{"formula": "PbSi4CGe4", "sg": "Cm", "xc": "DFT-PBEsol", "volume [Å³/atom]": 20.1}
{"formula": "CdSeO3", "sg": "Pnma", "case": "+1.12% shear strain between [010] and [100]", "xc": "HSE06@PBE", "theoretical smallest direct gap [eV]": 4.733}
{"formula": "Sc4GeAlC2", "sg": "P-6m2, #187", "case": "+3% uniaxial deformation along [0001]", "xc": "PET-OMat-S (machine-learned potential)", "energy relative to the unstrained cell [meV/atom]": 8.548, "uniaxial stress, positive in tension [GPa]": 5.257}
{"formula": "6H-ZnS", "sg": "P6_3mc, #186", "case": "initial symmetry P63mc, configuration 1", "xc": "Stillinger-Weber (force field)", "bulk modulus [GPa]": 80, "experimental value": "ZnS (zincblende, F-43m): bulk modulus = 76.9 GPa (experimental value quoted from literature)"}
{"formula": "SnF2", "sg": "P4_12_12, #92", "case": "-1.6% uniaxial deformation along [100]", "xc": "PET-OMat-S (machine-learned potential)", "remark": "without LO-TO splitting", "highest zone-center phonon [cm-1]": 408}
{"formula": "HfAg4S4", "sg": "I-42m, #121", "xc": "DFT-PBE", "volume [Å³/atom]": 23.6}
{"formula": "HfTiGe2", "sg": "Pmma", "case": "-3.6% uniaxial strain along [001]", "xc": "DFT-PBEsol", "density of states within about 0.2 eV of the Fermi level [states/eV per atom]": 0.485, "uniaxial stress, positive in tension [GPa]": -2.911}
{"formula": "B2 CoFe", "xc": "DFT-PBEsol", "magnetic moment [μB/atom]": 2.23, "experimental value": "saturation moment per atom = 2.35 μB (CsCl type (B2), atomically ordered)"}
{"formula": "MnVNb", "sg": "Imma, #74", "xc": "MACE-MPA-0 (machine-learned potential)", "formation energy [eV/atom]": -0.23}
{"formula": "TiAs", "sg": "Fm-3m", "xc": "DFT (LDA)", "transverse speed of sound in a polycrystal [km/s]": 3.437, "elastic Debye temperature [K]": 448.6}
{"formula": "AlGa2InO6", "sg": "R3, #146", "case": "-0.75% isotropic strain within the (0001) plane", "xc": "MACE-MPA-0 (machine-learned potential)", "volume [Å³/atom]": 10.3}
{"formula": "WCaBa2S6", "sg": "I4/m, #87", "xc": "GLLB-SC", "theoretical band gap [eV]": 0.99}
{"formula": "NbTa5C6", "sg": "Pmmm, #47", "case": "(001) in-plane biaxial strain of +1.5%, no out-of-plane cell relaxation", "xc": "DFT-PBEsol", "density of states within about 0.4 eV of the Fermi level [states/eV per atom]": 0.325, "energy relative to the unstrained cell [meV/atom]": 11.85, "mean in-plane stress, positive in tension [GPa]": 11.55}
{"formula": "In2LaBO6", "sg": "R32, #155", "case": "cell parameters taken from LaGa2BO6", "xc": "DFT-PBE", "mean distance to the nearest neighbour [Å]": 1.794, "mean distance from the In site to its 3 nearest neighbours [Å]": 2.033}
{"formula": "BAl2N3", "sg": "P63mc", "xc": "DFT-r2SCAN", "hole mass (harmonic mean over directions) [m_e]": 0.828}
{"formula": "Ag2CdTl", "sg": "Pmm2", "xc": "DFT-r2SCAN", "density of states within about 0.2 eV of the Fermi level [states/eV per atom]": 0.291, "mean Fermi velocity [10⁵ m/s]": 10.51}
{"formula": "rhombohedral Sb", "case": "P = 1 GPa", "xc": "DFT-PBEsol", "lowest optical phonon at the zone centre (negative if imaginary) [cm⁻¹]": 87.12}
{"formula": "Nb2TaP3", "sg": "Immm, #71", "xc": "DFT-PBE", "density of states within about 0.2 eV of the Fermi level [states/eV per atom]": 0.654}
{"formula": "tetragonal AgI", "sg": "P4/nmm, #129", "xc": "PBE+D3(BJ)", "density [g/cm³]": 6.482, "mean distance to the nearest neighbour [Å]": 2.885, "lattice constant a [Å]": 4.393, "lattice constant c [Å]": 6.232, "shortest distance from Ag to another atom [Å]": 2.885, "experimental value": "AgI (phase not stated): density = 5.68 g/cm³ (298 K)"}
{"formula": "InPS4", "sg": "I-4, #82", "case": "+2% isotropic strain within the (001) plane", "xc": "DFT-PBE", "energy relative to the unstrained cell [meV/atom]": 0.933, "mean in-plane stress, positive in tension [GPa]": 0.324}
{"formula": "TiLa2CaO6", "sg": "R-3, #148", "xc": "DFT-PBE", "density [g/cm³]": 5.496, "mean distance to the nearest neighbour [Å]": 2.095, "lattice constant a [Å]": 5.900, "lattice constant c [Å]": 13.88, "mean distance from the Ca site to its 6 nearest neighbours [Å]": 2.309}
{"formula": "AuCu3-type Sn3Y", "case": "-1.2% uniaxial deformation along [111]", "xc": "DFT-r2SCAN", "remark": "without LO-TO splitting", "highest zone-center phonon [cm-1]": 152}
{"formula": "SnZrSr2O6", "sg": "I4/m, #87", "case": "cell parameters taken from Sr2TiSnO6", "xc": "WC", "theoretical smallest direct gap [eV]": 4.573}
{"formula": "TiTaS4", "sg": "P-3m1", "xc": "rev-vdW-DF2", "volume [Å³/atom]": 18.9}
{"formula": "VTaLi2O6", "sg": "R3, #146", "case": "cell parameters taken from Li2TaNbO6", "xc": "DFT-PBE", "remark": "without LO-TO splitting", "highest zone-center phonon [cm-1]": 861}
{"formula": "Mo2Si5C7", "sg": "R3m, #160", "case": "P = 4 GPa", "xc": "SevenNet-l3i5 (machine-learned potential)", "volume [Å³/atom]": 11.0}
{"formula": "Ti2ZrHfO8", "sg": "I-4, #82", "case": "+2.4% isotropic strain within the (001) plane", "xc": "DFT-PBE", "mean in-plane stress, positive in tension [GPa]": 9.695}
{"formula": "WTaN2", "sg": "P-6m2, #187", "case": "-0.75% isotropic strain within the (10-10) plane", "xc": "DFT-PBEsol", "lattice constant c [Å]": 5.700, "density [g/cm³]": 15.89, "mean distance to the nearest neighbour [Å]": 2.183, "shortest distance from N to its first shell of neighbours [Å]": 2.176, "longest distance from N to its first shell of neighbours [Å]": 2.206, "strain normal to the (10-10) plane [%]": 0.512}
{"formula": "Al3Ga2PAs4", "sg": "I-4m2, #119", "xc": "DFT-PBEsol", "hole mass (harmonic mean over directions) [m_e]": 0.193}
{"formula": "CoTiSi", "sg": "P-62m, #189", "case": "+1.5% axial strain along [0001] at fixed cross-section", "xc": "PET-OMat-S (machine-learned potential)", "energy relative to the unstrained cell [meV/atom]": 2.258, "uniaxial stress, positive in tension [GPa]": 3.714}
{"formula": "BiTh2N2", "sg": "I4/mmm, #139", "case": "P = 1 GPa", "xc": "DFT-PBEsol", "density of states within about 0.2 eV of the Fermi level [states/eV per atom]": 0.172}
{"formula": "HfSe2", "sg": "P4_2/nmc, #137", "case": "P = 2 GPa", "xc": "DFT-PBE", "lattice constant a [Å]": 4.580, "lattice constant c [Å]": 6.685, "density [g/cm³]": 7.967, "mean distance to the nearest neighbour [Å]": 2.662, "experimental value": "HfSe2 (P-3m1) at ambient pressure: density = 7.46 g/cm³"}